Computed values

barium diselenide [I4/mmm, tetragonal]
functional: PBE+D3
volume per atom: 33.1 A^3/atom
measured: BaSe2 (C2/c): volume 33.10 Å³/atom (diffraction)